DFT results

r²SCANh predicts that B3 BeTe has an ε_inf of 6.68. Experimentally, it has an electronic permittivity of 7 (zinc blende, 298 K, infrared reflection). revTPSS predicts that TiS3 [P21/m] (remark: it relaxed far from the starting structure) has a formation enthalpy of -1.06 eV/atom. optB88-vdW predicts that rock-salt NaI has a lattice constant a of 6.443 angstrom. As measured, it has a = 6.47 Å. rVV10 gives Br5 Rb1 Sn2 [I4/mcm, tetragonal] a calculated Eg of 2.27 eV. In the lab, it shows a band gap of 3.08 eV (powder, diffuse reflectance).